Within DFT (PBEsol), NiAs-type VS is found to have a volume of 13 Å³/atom. In experiments on VS (P63/mmc), the volume is 14.21 Å³/atom (diffraction). MgGeO3 [Cm] was studied in rigid-ion Morse (force field), where its volume equals 11 Å³/atom. Measurements on MgGeO3 (C2/c) find a volume of 10.88 Å³/atom (293 K, diffraction). La4O3S3 [P2/m] was studied in DFT (PBEsol), where its volume equals 21 Å³/atom. Within GFN1-xTB (tight binding), wurtzite GaN ((0001) biaxial strain, ε = +2%) is found to have a volume of 13 Å³/atom. As measured, unstrained GaN (P63mc) has a volume of 11.52 Å³/atom (diffraction). hexagonal MnNiGe (-1.5% uniaxial deformation along [1-100]) was studied in DFT (PBE), where its volume equals 13 Å³/atom. Y2GeSiO7 [Cm] was studied in DFT (PBE), where its volume equals 14 Å³/atom. Within DFT (r2SCAN), PtFeNi6 [Cmmm] is found to have a volume of 11 Å³/atom. Within optB88-vdW, stishovite (SiO2) [P42/mnm] is found to have a volume of 8 Å³/atom. In the lab, it shows a volume of 7.75 Å³/atom (diffraction). Within PBE+D3(BJ), WTaS2Te2 [P3m1] is found to have a volume of 21 Å³/atom. WMoSe4 [P-6m2] was studied in GFN1-xTB (tight binding) (remark: doubtful: it relaxed to a cell whose proportions differ from the given one's by over 8%), where its volume equals 19 Å³/atom. Within MACE-MPA-0 (machine-learned potential), KPtS6I [P312] (-0.75% biaxial strain in the (10-10) plane) is found to have a volume of 30 Å³/atom. Within WC, CuInSe2 [P-4m2] is found to have a volume of 24 Å³/atom. Experimentally, CuInSe2 (I-42d) has a volume of 24.30 Å³/atom (293 K, diffraction). CsLi3S2 [P-3m1] was studied in DFT (r2SCAN), where its volume equals 33 Å³/atom. bcc Au was studied in AM05, where its volume equals 17 Å³/atom. Experiment gives Au (Fm-3m) a volume of 16.96 Å³/atom (diffraction). MgScTe2I [I-4m2] was studied in DFT (PBEsol), where its volume equals 34 Å³/atom. Mo2TiNbN4 [Pmmm] was studied in DFT (PBEsol), where its volume equals 10 Å³/atom. Within PET-OMAD-S+D3(BJ) (machine-learned potential), InGaO3 [Cm] is found to have a volume of 12 Å³/atom. In experiments on InGaO3 (P63/mmc), the volume is 11.42 Å³/atom (diffraction). HfTaAl3C4 [P-6m2] (-1.6% uniaxial strain along [1-100]) was studied in SevenNet-l3i5 (machine-learned potential), where its volume equals 11 Å³/atom. ThCr2Si2-type BaRu2As2 [I4/mmm] was studied in DFT (PBEsol), where its volume equals 21 Å³/atom. VS2 [P-3m1] was studied in vdW-DF-C09, where its volume equals 16 Å³/atom. Hf6GaSn [P-6m2] was studied in PET-OMat-S (machine-learned potential), where its volume equals 21 Å³/atom. GeAs2S2Te2 [R3m] was studied in DFT-LDA, where its volume equals 22 Å³/atom. Within PET-MAD-S 1.6 (machine-learned potential), Ga2Al3Sb5 [I-4m2] (at 6 GPa) is found to have a volume of 27 Å³/atom. calcite-type InBO3 [R-3c] was studied in DFT (r2SCAN), where its volume equals 11 Å³/atom. In experiments on it, the volume is 10.36 Å³/atom (296 K, diffraction).